| Compound | Symmetry | System | Method | Remark | Cell volume per atom [Å3/atom] | observed |
|---|---|---|---|---|---|---|
| NaH2As3O9 | P-1 | biaxially strained by -0.5% in the (001) plane | SevenNet-l3i5+D3(BJ) (machine-learned potential) | - | 11.7 | unstrained NaH2As3O9 (P-1): volume = 11.56 Å³/atom (diffraction) |
| 1T-hafnium disulfide | P-3m1 | biaxially strained by -1% in the (0001) plane | PBE+D3(BJ) | - | 21.2 | - |
| Pd2CuSn | P-6m2 | - | PBE | - | 18.9 | - |
| CaMg4Hf | P-6m2 | - | revPBE | - | 25.3 | - |
| ScCu2InO4 | C2/m | biaxially strained by -3% in the (010) plane | PBEsol | - | 12.8 | - |
| L11 PtCu | R-3m | - | PET-OMat-S (machine-learned potential) | - | 13.9 | - |
| Fe2Pt3Pd3 | P-4m2 | - | EAM (force field) | - | 13.8 | - |
| HFeSe2 | Pnnm | - | WC | doubtful | 14.2 | - |
| cubic NaWO3 | - | - | LDA | - | 11.3 | volume = 11.41 Å³/atom (diffraction) |
| In4N3As | Pmm2 | - | PET-OMAD-S (machine-learned potential) | - | 18.0 | - |
| Ni8GeSi7 | Cm | - | SevenNet-0 (machine-learned potential) | - | 12.4 | - |
| Ti2N2ClBr | Pmm2 | -0.75% biaxial strain in the (001) plane | LDA | - | 16.3 | - |